Simulation summary

Cs4BeSb2 (space group R-3m); r²SCAN+D3(BJ)-ATM; volume: 50 Å³ per atom
Ag1 Br3 I1 Na3 (space group #221); HSE06; energy of formation: -1.3 eV per atom
N1 Nd3 Si1 (space group #221); MACE-MPA-0 (machine-learned potential); volume: 23 Å³ per atom
InAl5AsSb5 (space group P3m1), +3% biaxial strain in the (11-20) plane, other dimensions held; PBEsol; energy relative to the unstrained cell: 19.80 meV/atom; mean in-plane stress, positive in tension: 3.423 GPa
Cu3 Pt1 (space group #25); r2SCAN; volume: 13 Å³ per atom
Sc2 Te3 (space group #167); r²SCAN+D3(BJ); calculated smallest direct gap: 0.646 eV
Si1 Te2 (space group #72), -1.5% biaxial strain in the (001) plane; r²SCAN+D3(BJ) (remark: without LO-TO splitting); top optical phonon: 413 cm⁻¹
N1 V3 (space group #182); HSE06; volume: 11 Å³ per atom
LaRhAs (space group I41md), -2.25% biaxial strain in the (001) plane; r2SCAN; lowest optical phonon at the zone centre (negative if imaginary): 70.67 cm⁻¹
Mg3CdSSeTe2 (space group Cm), at 1 GPa; PBEsol; lowest optical phonon at the zone centre (negative if imaginary): 49.77 cm⁻¹; mean electronic relative permittivity: 5.725; long-wavelength refractive index (mean over directions): 2.393
Co1 P1 S1 (space group #31), -1% uniaxial strain along [100]; PET-OMat-S (machine-learned potential); energy relative to the unstrained cell: 0.845 meV/atom; uniaxial stress, positive in tension: -1.997 GPa
Na2YLiI5Br (space group P1); HSE06 (remark: without LO-TO splitting); top optical phonon: 215 cm⁻¹
L12 VRh3, +2.4% uniaxial strain along [001], other dimensions held; HSE06; calculated band gap: 0.0 eV
Br3 Ca3 P1 (space group #221); r²SCAN+D3(BJ); static permittivity: 10
La1 Ru1 (space group #221); OFR2; calculated band gap: 0.0 eV
Hf1 In1 S1 Se1 (space group #160); MACE-MPA-0 (machine-learned potential); volume: 26 Å³ per atom
SnSiGe2 (space group Pmm2); HISS; calculated smallest direct gap: 0.817 eV
Ag1 Mo1 (space group #38); PBEsol; energy of formation: 0.5 eV per atom
Pd3Si2 (space group R-3m), +2.4% biaxial strain in the (0001) plane, other dimensions held; MACE-MPA-0 (machine-learned potential); lowest optical phonon at the zone centre (negative if imaginary): 48.06 cm⁻¹
ordered Sc2S2Te0.5Se0.5 (space group #12); PET-MAD-S 1.6 (machine-learned potential); energy of formation: -2.0 eV per atom
B2 Cr2 In1 (space group #65), +4.5% uniaxial strain along [010]; HSE06; calculated band gap: 0.0 eV
BaAg2Sn2 (space group I4/mmm), +1.5% biaxial strain in the (100) plane; r2SCAN; volume: 28 Å³ per atom [measured: unstrained BaAg2Sn2 (I4/mmm): volume 26.26 Å³/atom (diffraction)]
La1 Rb1 Se1 Te1 (space group #160); PET-OMAD-S (machine-learned potential); lowest optical phonon at the zone centre (negative if imaginary): 63.50 cm⁻¹; mean lattice thermal conductivity at 300 K: 1.284 W/(m K); lattice thermal conductivity across the c axis at 300 K: 1.370 W/(m K); lattice thermal conductivity along the c axis at 300 K: 1.111 W/(m K); mean lattice thermal conductivity at 300 K with a single isotope of each element: 1.290 W/(m K)
Zr2RuIn (space group P4/mmm); r2SCAN (remark: doubtful); mean Fermi velocity: 2.896 10⁵ m/s